PbSe₂ [Pbcn, orthorhombic] by LDA → cell volume per atom 29.8 Å³/atom
NS₃Sn [R3̄, rhombohedral] by r2SCAN+rVV10 → cell volume per atom 20.0 Å³/atom
AlCoMnRh [F4̄3m, cubic] by HSE → cell volume per atom 13.3 Å³/atom
MoTi₄ [I4/m, tetragonal], under uniaxial strain of +1% in the [100] direction by EAM (force field) → cell volume per atom 17.3 Å³/atom
Ag3HfF7 [R3m] by LDA → cell volume per atom 13.0 Å³/atom
OPU [P4/nmm, tetragonal] by GGA-PBEsol → cell volume per atom 14.2 Å³/atom
CdSc2SnO6 [R3] by GGA-PBEsol → cell volume per atom 12.3 Å³/atom
As₂Ga₂InP [P3m1, trigonal], -1.5% (0001) biaxial strain by GGA-PBEsol → cell volume per atom 23.0 Å³/atom
Ba4PBiS [I4mm], at 1 GPa by GGA-PBEsol → cell volume per atom 38.8 Å³/atom
BiO₂Y₂ [I4/mmm, tetragonal] by r²SCAN → cell volume per atom 20.2 Å³/atom
As₄BeMgSi₂ [I4̄, tetragonal], -3% (001) biaxial strain by HSE → cell volume per atom 20.3 Å³/atom
V5NiGe4 [Pm] by HSE → cell volume per atom 15.0 Å³/atom
CHfTi [P4/nmm, tetragonal] by r²SCAN → cell volume per atom 12.9 Å³/atom
ordered K₀.₅Na₂.₅As [Immm, orthorhombic] by GGA-PBEsol → cell volume per atom 30.4 Å³/atom
Ag2PbSiO4 [I-4] by r²SCAN → cell volume per atom 14.4 Å³/atom
Al₄N₂PSb [Amm2, orthorhombic] by GGA-PBEsol → cell volume per atom 16.0 Å³/atom
Ag₃Au₈ [C2/m, monoclinic] by AM05 → cell volume per atom 17.1 Å³/atom
PtTe₃Y₄ [Cmmm, orthorhombic] by SevenNet-l3i5 (machine-learned potential) → cell volume per atom 29.4 Å³/atom
Hf3TiO8 [R-3m] by GGA-PBEsol → cell volume per atom 10.2 Å³/atom
CH₇Ga₃O [P1̄, triclinic] by r2SCAN+D3(BJ) → cell volume per atom 14.7 Å³/atom
AgBiCuF₈ [Cm, monoclinic] by r²SCAN → cell volume per atom 14.6 Å³/atom
Co₃CuNi₄ [Cm, monoclinic] by PET-OMat-S (machine-learned potential) → cell volume per atom 10.9 Å³/atom
stannite Cu2CdSnS4 [I-42m], -0.5% uniaxial strain along [110] by PET-OMat-S (machine-learned potential) → cell volume per atom 21.7 Å³/atom
CoCuIn [I4mm, tetragonal], P = 4 GPa by GGA-PBEsol → cell volume per atom 13.3 Å³/atom
FeH3 [Pm-3m] by rMS-RPBEl → cell volume per atom 4.4 Å³/atom
AlYAu2 [Fm-3m] by HSE → cell volume per atom 19.6 Å³/atom
rutile F₂Ni [P4₂/mnm, tetragonal] by HSE (remark: not the ground state) → cell volume per atom 11.3 Å³/atom [measured: volume 11.12 Å³/atom (diffraction)]
AuLiO₄Sr₂ [P4/mmm, tetragonal], -2% (001) biaxial strain by SevenNet-0 (machine-learned potential) → cell volume per atom 14.0 Å³/atom
SiTe [Imma] by r2SCAN+D3(BJ) → cell volume per atom 31.1 Å³/atom
Li₆O₆U [R3̄m, rhombohedral], +2% (0001) biaxial strain by r²SCAN → cell volume per atom 11.8 Å³/atom [measured: unstrained Li6O6U (R-3m): volume 11.35 Å³/atom (diffraction)]
IrSn8 [P-62m] by AM05 → cell volume per atom 25.0 Å³/atom
AlGaSSeTe [P1, triclinic], -0.5% (100) biaxial strain by r²SCAN → cell volume per atom 26.6 Å³/atom